Calculated properties

| formula | symmetry | system | functional | remark | result | observed |
|---|---|---|---|---|---|---|
| HfO2 | C2/m | -0.8% biaxial strain in the (100) plane | HSE06@PBE | - | computed minimum direct energy gap 7.184 eV | unstrained HfO2 (phase not stated): smallest direct gap 5.9 eV |
| Sc₂AlN₃ | P-3m1 | P3m1 order with 33% unlike pairs | r2SCAN | - | formation energy per atom -1.87 eV/atom | - |
| TaW2Mo | F-43m | - | PBEsol | - | electronic DOS in a window of about ±0.2 eV centered on the Fermi energy 0.410 states/eV per atom; average Fermi velocity 7.846 10⁵ m/s; intraband plasma frequency ωp (isotropic average) 7.213 eV; orientation-averaged ρλ product 8.402 10⁻¹⁶ Ω m² | - |
| Ba2ZrSnO6 | P4/mmm | +3% biaxial strain in the (100) plane | PET-OMAD-S (machine-learned potential) | - | cell volume per atom 15.0 A^3/atom | - |
| InGa₂AlO₆ | Cm | - | MACE-MPA-0 (machine-learned potential) | - | cell volume per atom 11.6 A^3/atom | - |
| PbVO₂S | P4/mmm | at 9 GPa | PBE | - | ΔV/V -6.860 % | - |
| B₂NP | P-6m2 | - | rev-vdW-DF2 | without LO-TO splitting | highest Γ-point phonon frequency 1339 cm⁻¹ | - |
| TaTiRe₂ | P2/m | - | PET-OMAD-S (machine-learned potential) | - | cell volume per atom 15.4 A^3/atom | - |
| CoTiF₆ | Fm-3m | -4.5% biaxial strain in the (001) plane | r2SCAN | not the ground state | density 3.395 g/cc; mean distance to the closest neighbouring atom 1.840 Å; shortest Ti–neighbor distance in the first coordination shell 1.822 Å; maximum first-shell Ti–neighbour separation r_max 1.870 Å | - |
| Al3P2As | P-3m1 | +3% biaxial strain in the (0001) plane, other dimensions held | LDA | - | computed band gap 0.00 eV | - |
| Ca2AlTaO6 | P4/mmm | on the lattice of Pb2AlTaO6 | LDA | without LO-TO splitting | highest Γ-point phonon frequency 786 cm⁻¹ | - |
| TaNbRu₅Pt | Pmm2 | -3% biaxial strain in the (001) plane, other dimensions held | PBE | - | computed band gap 0.00 eV | - |
| TaWO₄ | P-6m2 | - | rVV10 | - | formation energy per atom -2.20 eV/atom | - |
| rutile-type RuO₂ | - | - | LDA | - | bulk modulus 311 GPa | bulk modulus 270 GPa (single crystal, high-pressure single-crystal X-ray diffraction) |
| 1T-TiSe₂ | - | -0.8% biaxial strain in the (0001) plane | LDA | - | electronic DOS in a window of about ±0.2 eV centered on the Fermi energy 0.328 states/eV per atom; average Fermi velocity 4.084 10⁵ m/s; ΔE vs. the undeformed cell 1.198 meV per atom; average in-plane stress (σxx + σyy)/2 (tensile > 0) -1.139 GPa | - |
| Mg₃Cu₅O₈ | Pm | - | MACE-MPA-0 (machine-learned potential) | - | bulk modulus 120 GPa | - |
| Zr₃Si₃N₈ | C2 | - | PBE | doubtful | mh* (harmonic average over directions) 1.417 m₀ | - |
| TiSi2N4 | Pm | at 10 GPa | GFN1-xTB (tight binding) | doubtful: it relaxed to a cell whose proportions differ from the given one's by over 8% | average electron effective mass 4.16 m₀ | - |
| NaLiClBr | R3m | - | PBE+D3(BJ) | - | average electron effective mass 0.39 m₀ | - |
| ordered Ta₀.₅Nb₀.₅ | P4/nmm | -3% biaxial strain in the (001) plane | PBE | - | strain along the (001) plane normal 3.628 % | - |
| NiFe | Pm-3m | at 5 GPa | LAK | - | electronic DOS in a window of about ±0.2 eV centered on the Fermi energy 1.402 states/eV per atom; degree of spin polarisation around EF -79.69 %; maximum spin magnetic moment on a single atom 3.209 Bohr magnetons | Fe0.5Ni0.5 (alloy, Fm-3m) at ambient pressure: ordered moment 2.54 μB (single crystal, for Fe, 300 K, disordered, neutron scattering) |
| InAl₄P₃As₂ | R3m | +2.4% biaxial strain in the (0001) plane | PBE | - | cell volume per atom 23.8 A^3/atom | - |
| AuBr | P4₂/ncm | - | LDA (VWN) | - | mh* (harmonic average over directions) 0.649 m₀ | - |
| Ge₃Si₂C | Imm2 | at 5 GPa | PBEsol | - | computed band gap 0.00 eV | - |